Simulation summary

r2SCAN shifted to the HSE06 gap predicts that rhombohedral lithium samarium erbium selenide Li4SmEr3Se8 [R-3m, no. 166] has a n(E ⊥ c) at 589 nm of 2.70 and an index of refraction along c at a wavelength of 589 nm of 2.55.
r2SCAN shifted to the HSE06 gap predicts that AgZrF5 [Immm] has a refractive index along the a axis at 589 nm of 1.46, a refractive index along the b axis at 589 nm of 1.53 and an index of refraction along c at a wavelength of 589 nm of 1.53.
r2SCAN+rVV10 shifted to the HSE06 gap gives monoclinic bismuth manganese selenide Bi4MnSe7 [Cm, no. 8] a refractive index n for 589 nm light polarised at 29° to the c axis of 4.48, a refractive index at 589 nm nearly normal to the ac plane of 5.33 and a refractive index for 589 nm light polarised at an angle of 15° to the a-axis of 5.34.
r2SCAN+rVV10 shifted to the HSE06 gap gives orthorhombic Hg2AsCl [Pmma, no. 51] a refractive index along the a axis at 589 nm of 2.76, a refractive index along the b axis at 589 nm of 4.50 and an index of refraction along c at a wavelength of 589 nm of 3.06.
r2SCAN+rVV10 shifted to the HSE06 gap gives triclinic C34H22F4 [P-1, no. 2] a refractive index for 589 nm light polarised at an angle of 4° to the b-axis of 1.71, a refractive index for 589 nm light polarised at an angle of 45° to the a-axis of 1.99 and a refractive index n for 589 nm light polarised at 38° to the c axis of 2.31.
r2SCAN shifted to the HSE06 gap gives rhombohedral rubidium barium molybdenum oxide Rb2BaMo2O8 [R-3m, no. 166] a n(E ⊥ c) at 589 nm of 1.87 and an index of refraction along c at a wavelength of 589 nm of 1.86.
r2SCAN+rVV10 shifted to the HSE06 gap predicts that Al2Si2O5(OH)4 [P1] has a refractive index for 589 nm light polarised at an angle of 28° to the b-axis of 1.54, a refractive index for 589 nm light polarised at an angle of 58° to the a-axis of 1.55 and a refractive index n for 589 nm light polarised almost normal to the a–b plane of 1.58.
r2SCAN+U+rVV10 shifted to the HSE06 gap predicts that monoclinic thallium vanadium bromide Tl4VBr7 [C2/m, no. 12] has a refractive index along the b axis at 589 nm of 2.24, a refractive index for 589 nm light polarised at an angle of 32° to the a-axis of 2.26 and a refractive index n for 589 nm light polarised at 47° to the c axis of 2.39.
r2SCAN+rVV10 shifted to the HSE06 gap gives C26H34N4 [P-1] a refractive index n for 589 nm light polarised at 47° to the c axis of 1.65, a refractive index for 589 nm light polarised at an angle of 21° to the b-axis of 2.10 and a refractive index for 589 nm light polarised at an angle of 38° to the a-axis of 2.22.
r2SCAN+U shifted to the HSE06 gap gives monoclinic thallium strontium nickel oxide TlSr3NiO6 [C2/c, no. 15] a refractive index n for 589 nm light polarised at 10° to the c axis of 2.09, a refractive index along the b axis at 589 nm of 2.19 and a refractive index for 589 nm light polarised at an angle of 11° to the a-axis of 2.37.
r2SCAN+U shifted to the HSE06 gap gives rhombohedral MnZrB2O6 [R-3, no. 148] a n(E ⊥ c) at 589 nm of 1.91 and an index of refraction along c at a wavelength of 589 nm of 1.85.
r2SCAN shifted to the HSE06 gap gives monoclinic PbSeO3 [P21/c, no. 14] a refractive index n for 589 nm light polarised at 37° to the c axis of 2.11, a refractive index along the b axis at 589 nm of 2.11 and a refractive index for 589 nm light polarised at an angle of 51° to the a-axis of 2.18. When PbSeO3 (P21/m) is measured, the refractive index is 2.14 (mineral optics).